Computed values

crystal, symmetry, system, method, remark, result, lab value
BaCaHf2O6, I-42m, at 3 GPa, r2SCAN+D3(BJ)-ATM, -, theoretical band gap 4.8 eV, -
FePdNi₂, R3m, -, EAM (force field), -, volume 12 Å³ per atom, -
BaNiOSe, Cmcm, -1% uniaxial deformation along [100], GGA-PBE, -, lattice constant a 4.064 Å; lattice constant b 12.92 Å; lattice constant c 6.228 Å; density 5.911 g/cm³; mean distance to the nearest neighbour 2.281 Å; shortest distance from Se to its first shell of neighbours 2.342 Å, -
Sn, Pm3̄m, 8 GPa, optB86b-vdW, -, volume 25 Å³ per atom, "Sn (I41/amd) at ambient pressure: volume 27.06 Å³/atom (298 K, diffraction)"
CuFePt₂F₁₂, P1̄, -2.25% uniaxial deformation along [100], MACE-MPA-0 (machine-learned potential), -, volume 14 Å³ per atom, -
TlSbO₃, R3̄, -, r²SCAN, -, volume 18 Å³ per atom, TlSbO3 (P6322): volume 17.40 Å³/atom (diffraction)
B2NP, Pmm2, -, GFN1-xTB (tight binding), doubtful, volume 12 Å³ per atom, -
CoPtCu₆, P6̄m2, "biaxial ε∥ = -0.75%, (0001) plane", GGA-PBE, -, volume 12 Å³ per atom, -
CdSnSiGeO₇, P1, "(001)-plane biaxial strain: +2%, cell clamped out of plane", GGA-PBE, -, "energy relative to the unstrained cell 9.171 meV/atom; mean in-plane stress, positive in tension 5.807 GPa", -
RuCrN₂, P3m1, -, GGA-PBE, doubtful, mean Fermi velocity 2.414 10⁵ m/s, -
Eu2MgMoO6, Fm-3m, -, PBE+U, -, volume 13 Å³ per atom, -
W₃Ta₃PtAg, Pmmm, -, r²SCAN, -, formation energy 0.1 eV per atom, -
YLuSe₂F₂, R3̄m, "biaxial ε∥ = +0.8%, (0001) plane", GGA-PBEsol, -, "hole mass (harmonic mean over directions) 0.414 m_e; energy relative to the unstrained cell 1.189 meV/atom; mean in-plane stress, positive in tension 1.146 GPa", -
Pt₂Ni₂GeSi₃, Pm, -, PET-OMat-S (machine-learned potential), -, volume 14 Å³ per atom, -
NbMoN₂, Imm2, "biaxial ε∥ = +1.5%, (001) plane", r²SCAN, -, lattice constant a 2.959 Å; lattice constant b 11.59 Å; lattice constant c 4.990 Å; density 8.421 g/cm³; mean distance to the nearest neighbour 2.208 Å; shortest distance from Mo to its first shell of neighbours 2.206 Å, -
TaRhCo2, P4/mmm, +0.75% biaxial strain in the (100) plane, AM05, -, theoretical band gap 0.0 eV, -
LaYH₆O₆, P6̄, "biaxial ε∥ = -2.4%, (0001) plane", GGA-PBE, -, theoretical band gap 3.9 eV, -
AlGaP2, P-4m2, P-4m2 order with 22% unlike pairs, SevenNet-l3i5 (machine-learned potential), -, formation energy -0.5 eV per atom, -
CdZnCl4, -, sheet, HSE, -, theoretical smallest direct gap 5.720 eV, -
HfNCl, R3̄m, "biaxial ε∥ = +1.6%, (0001) plane", PBE+D3(BJ), -, volume 17 Å³ per atom, -
TiCuAl, P3m1, -, GGA-PBEsol, -, volume 14 Å³ per atom, -
W₃ZrS₄Se₄, P6̄m2, "biaxial ε∥ = -2.4%, (0001) plane", optB88-vdW, -, volume 20 Å³ per atom, -
Cs₅NaSe₃, P6̄2m, -, r²SCAN, doubtful: it includes the strain energy of another functional's geometry, formation energy -1.2 eV per atom, -
YHfCoNi, Pmc2₁, +1.6% uniaxial deformation along [100], GGA-PBE, -, "density of states within about 0.2 eV of the Fermi level 0.755 states/eV per atom; energy relative to the unstrained cell 0.557 meV/atom; uniaxial stress, positive in tension 0.811 GPa", -